Al$_{3}$ScCaO$_{7}$ in No. 2; HSEsol; mean atomic volume: 13 Å³/atom
clathrate-I Au$_{3}$Ba$_{4}$Ge$_{20}$; r2SCAN+rVV10; modulus of rigidity (G): 31 GPa; Young's modulus of elasticity: 82 GPa; vs lab value: Young's modulus = 70 GPa (298 K, resonant ultrasound spectroscopy)
Hf$_{4}$Y$_{2}$Ca$_{2}$N$_{7}$ in No. 164; DFT-r2SCAN (remark: the magnetic order is undecided); net magnetic moment μ: 0.0 μB per atom
Ga$_{5}$ZnCo$_{6}$ in No. 164; DFT-r2SCAN; largest local moment: 0.95 μB; magnetisation μ$_{0M}$: 0.00 T; spin polarization ratio at the Fermi energy (absolute value): 0.00 %; energy of the lowest non-ferromagnetic order relative to the ferromagnetic state: -38 meV per magnetic atom
MoB in No. 62; DFT-r2SCAN; mean atomic volume: 10 Å³/atom; vs lab value: MoB (I41/amd): volume = 10.23 Å³/atom (diffraction)
NbNaF$_{6}$ (0001) surface in No. 148; r2SCAN+rVV10; ionisation energy I at the semilocal level: 11.04 eV; electron affinity E$_{ea}$ calculated with a semilocal XC functional: 4.87 eV
wolframite-type WNiO$_{4}$; DFT-HSE06; net magnetic moment μ: 0.0 μB per atom
Al$_{6}$Zn$_{16}$Ag$_{7}$Tl$_{3}$Te$_{32}$ in No. 8, ISPIN = 1; HSEsol; ΔH$_{f}$: -0.5 eV/atom
PbLaBi4OSe8 in Cm; r2SCAN+rVV10; mean atomic volume: 28 Å³/atom
Al$_{2}$CuPN$_{4}$ in No. 31; DFT-r2SCAN; bulk elastic modulus: 213 GPa
NiCo$_{2}$W$_{2}$TaB$_{3}$ (010) surface in No. 14, ISPIN = 1; DFT-r2SCAN; specific surface energy: 3.6 J/m2
W$_{2}$PaBaN$_{6}$ in No. 63; r2SCAN+rVV10; mean atomic volume: 15 Å³/atom